Simulation summary

ordered Cd0.75Hg0.25Se in Pm by r2SCAN -> lattice constant a 7.098 Å, lattice constant b 4.349 Å, lattice constant c 7.525 Å
Pd3CuGa2 in P4/mmm by r2SCAN -> lattice constant a 3.136 Å, lattice constant c 8.552 Å, density 10.31 g/cm³, mean distance to the nearest neighbour 2.611 Å, shortest distance between two atoms 2.585 Å
ordered Ga0.4Al0.6N in C2/m by r2SCAN -> lattice constant a 9.204 Å, lattice constant b 4.110 Å, lattice constant c 6.505 Å
ordered Sb2Se1.5Te1.5 in Cm, I_Te (site 2 of 3), 1 in 9 by rVV10 -> lattice constant a 7.504 Å, lattice constant b 4.286 Å, lattice constant c 19.65 Å, mean distance from the doped site to its 3 nearest neighbours 3.265 Å, change in volume per atom 1.173 %
Sr2SbSnAs in P-1, Ge_As, 1 in 6 by r2SCAN -> lattice constant a 4.536 Å, lattice constant b 7.157 Å, lattice constant c 11.28 Å, mean distance from the doped site to its 6 nearest neighbours 3.048 Å, change in volume per atom 0.441 %
Rb2PuO2Cl4 in C2/m by PBEsol -> lattice constant a 11.40 Å, lattice constant b 7.438 Å, lattice constant c 5.592 Å, β of the conventional cell 97.07 ° [experiment: a = 11.383, b = 7.534, c = 5.503 Å (100 K, X-ray diffraction, on the paper's own axes)]
Fe7B3 in P63mc, P_B, 1 in 12 by PBEsol -> lattice constant a 7.035 Å, lattice constant c 4.301 Å, mean distance from the doped site to its 6 nearest neighbours 2.145 Å, change in volume per atom 1.919 %
BiSb3S6 in P21/m, Ge_Sb (site 1 of 3), 1 in 12 by r2SCAN -> lattice constant a 11.58 Å, lattice constant b 3.869 Å, lattice constant c 11.80 Å, mean distance from the doped site to its 3 nearest neighbours 2.448 Å, change in volume per atom -0.324 %
HgB4O7 in Pmn21, Al substituting for Hg, 1 in 4 by r2SCAN -> lattice constant a 10.85 Å, lattice constant b 4.413 Å, lattice constant c 4.213 Å, change in volume per atom 2.592 %
In6GaP7 in Imm2, Si_In (site 3 of 3), 1 in 12 by r2SCAN -> lattice constant a 4.176 Å, lattice constant b 28.72 Å, lattice constant c 5.712 Å, mean distance from the doped site to its 4 nearest neighbours 2.306 Å, change in volume per atom -1.812 %
Ti2WGe2 in P4/mbm, Hf substituting for Ti, 1 in 12 by r2SCAN -> lattice constant a 6.647 Å, lattice constant c 3.541 Å, mean distance from the doped site to its 6 nearest neighbours 2.706 Å, change in volume per atom 1.086 %
La9In3O2 in P-3m1, Sn_In (site 2 of 2), 1 in 6 by r2SCAN -> lattice constant a 7.217 Å, lattice constant c 8.880 Å, mean distance from the doped site to its 12 nearest neighbours 3.601 Å, change in volume per atom -0.250 %
AlB2-type YB2 in P6/mmm, Al substituting for B, 1 in 16 by r2SCAN -> lattice constant a 3.357 Å, lattice constant c 3.909 Å, mean distance from the doped site to its 3 nearest neighbours 2.109 Å, change in volume per atom 4.720 %
Sc4GeS2 in P21/m, Pb_Ge, 1 in 4 by r2SCAN -> lattice constant a 3.765 Å, lattice constant b 12.26 Å, lattice constant c 6.284 Å, mean distance from the doped site to its 6 nearest neighbours 2.928 Å, change in volume per atom 1.777 %
Sb4Te3 in R-3m, Ni_Sb (3-fold site), 1 in 16 by PBEsol -> lattice constant a 4.231 Å, lattice constant c 39.87 Å, mean distance from the doped site to its 3 nearest neighbours 2.613 Å, change in volume per atom -4.829 %
La5Ir2Sn in Fmmm by r2SCAN -> lattice constant a 11.50 Å, lattice constant b 11.50 Å, lattice constant c 14.18 Å
AgCuAu2Sn2 in Immm by r2SCAN -> lattice constant a 4.033 Å, lattice constant b 4.220 Å, lattice constant c 13.55 Å, density 11.56 g/cm³, mean distance to the nearest neighbour 2.749 Å, shortest distance between two atoms 2.735 Å
La2MnIr3P4 in P-4m2 by r2SCAN -> lattice constant a 4.197 Å, lattice constant c 9.529 Å
Pb2Sn2SeTe3 in R-3m by PBEsol -> lattice constant a 4.439 Å, lattice constant c 43.49 Å, density 7.475 g/cm³, mean distance to the nearest neighbour 3.114 Å, shortest distance between two atoms 3.007 Å
Hf3ZrCN2 in R3m, O_N (next to 6 Hf), 1 in 8 by r2SCAN -> lattice constant a 3.235 Å, lattice constant c 31.80 Å, mean distance from the doped site to its 6 nearest neighbours 2.320 Å, change in volume per atom -0.104 %
Sr4Ca3Zn2 in C2/m by r2SCAN -> lattice constant a 19.38 Å, lattice constant b 4.270 Å, lattice constant c 10.25 Å, density 2.653 g/cm³, mean distance to the nearest neighbour 3.332 Å, β of the conventional cell 117.3 °
HfSe5 in Cmcm by r2SCAN+D3(BJ) -> lattice constant a 3.675 Å, lattice constant b 13.71 Å, lattice constant c 12.31 Å
ordered Sn0.25Ge0.375Si0.375 in Amm2, As_Sn, 1 in 8 by r2SCAN -> lattice constant a 4.127 Å, lattice constant b 8.150 Å, lattice constant c 11.56 Å, mean distance from the doped site to its 4 nearest neighbours 2.482 Å, change in volume per atom -1.066 %
Fe2B in I4/mcm, Ti_Fe, 1 in 16 by PBEsol -> lattice constant a 5.007 Å, lattice constant c 4.191 Å, mean distance from the doped site to its 15 nearest neighbours 2.500 Å, change in volume per atom 1.813 %
InSb5Te9 in Cm, Br substituting for Te (site 4 of 9), 11.1% Br by r2SCAN+D3(BJ) -> lattice constant a 20.79 Å, lattice constant b 4.255 Å, lattice constant c 14.30 Å, mean distance from the doped site to its 3 nearest neighbours 3.113 Å, change in volume per atom 0.615 %
Ca2In8Ga in Cmmm, Sn_In (site 3 of 3), 1 in 24 by r2SCAN -> lattice constant a 6.724 Å, lattice constant b 6.772 Å, lattice constant c 12.49 Å, mean distance from the doped site to its 11 nearest neighbours 3.265 Å, change in volume per atom 0.164 %
ZnSnBi2 in I-42d by r2SCAN -> lattice constant a 6.511 Å, lattice constant c 13.10 Å
Mg3Y3PtPd2 in P31m, Zn_Mg, 1 in 9 by r2SCAN -> lattice constant a 7.360 Å, lattice constant c 4.088 Å, mean distance from the doped site to its 12 nearest neighbours 3.059 Å, change in volume per atom -1.126 %
ZrNi2Sb in P63/mmc, Pd substituting for Ni, 1 in 16 by r2SCAN -> lattice constant a 4.212 Å, lattice constant c 8.332 Å, mean distance from the doped site to its 11 nearest neighbours 2.793 Å, change in volume per atom 1.257 %
ordered Mo0.25W0.75Te2 in Imm2, Bi_Te (site 2 of 4), 12.5% Bi by r2SCAN+rVV10 -> lattice constant a 3.520 Å, lattice constant b 28.88 Å, lattice constant c 6.118 Å, mean distance from the doped site to its 3 nearest neighbours 2.885 Å, change in volume per atom 0.352 %
Ca2AuGe2 in C2/m, Ta substituting for Ca (11-fold site), 1 in 12 by r2SCAN -> lattice constant a 10.64 Å, lattice constant b 4.443 Å, lattice constant c 10.69 Å, mean distance from the doped site to its 11 nearest neighbours 3.030 Å, change in volume per atom -1.856 %
Mg5Rh6Sn in Cmmm by r2SCAN -> lattice constant a 4.399 Å, lattice constant b 13.18 Å, lattice constant c 6.211 Å, density 7.911 g/cm³, mean distance to the nearest neighbour 2.676 Å, shortest distance between two atoms 2.666 Å